Calculated properties

With PBEsol0, we obtain for neutral V_O (site 4 of 4) in a sheet of O5S3W4 (36-atom simulation cell) (remark: doubtful) an E_vac − E_VBM of 5.94 eV. Calculations on neutral Mo_Se in a sheet of MoSe2 (in-plane strain ε_xx = ε_yy = -1%, 36 atoms per cell) with HSE06@PBE (remark: doubtful) yield an E_vac − E_VBM of 5.12 eV. Calculations on the (11-20) InN3ScY surface (space group P3m1, no. 156) (10.1 Å slab) with BLYP yield an E_vac − E_VBM of 3.21 eV. With rVV10, we obtain for an isolated sheet of BrPTi (space group P3m1, no. 156) (3 ML) (remark: doubtful) an E_vac − E_VBM of 4.83 eV. Calculations on an isolated sheet of Bi2S6SbY (space group Cm, no. 8) (2 ML) with r2SCAN+rVV10 (remark: doubtful) yield an E_vac − E_VBM of 5.86 eV. With PBE+D3(BJ), we obtain for the (11-20) surface of InGaN2 (space group P3m1) (10.1 Å film) an E_vac − E_VBM of 5.26 eV. With DFT-PBEsol, we obtain for the (1 1 0) rutile O2Ti surface (9.7 Å slab) an E_vac − E_VBM of 7.45 eV. Experiment gives it an ionisation energy of 8 eV ((110) face). With DFT-HSE06, we obtain for the (0 1 0) MgP2Si surface (space group Pna2_1, no. 33) (12.1 Å slab) an E_vac − E_VBM of 6.14 eV. With DFT (LDA), we obtain for the (1 0 0) GeO4Si surface (space group P2_1, no. 4) (4.3 Å slab) an E_vac − E_VBM of 8.61 eV. Calculations on the (11-20) surface of InBP2 (space group P3m1) (7.3 Å film) with DFT (LDA) yield an E_vac − E_VBM of 5.07 eV. With DFT (LDA), we obtain for the (1 0 0) Pb5Se3Te2 surface (space group C2/m, no. 12) (6.4 Å slab) an E_vac − E_VBM of 4.90 eV. Calculations on an isolated sheet of MoSe4W (space group Pmmn, no. 59) (2 ML) with PBE+D3(BJ) yield an E_vac − E_VBM of 5.00 eV.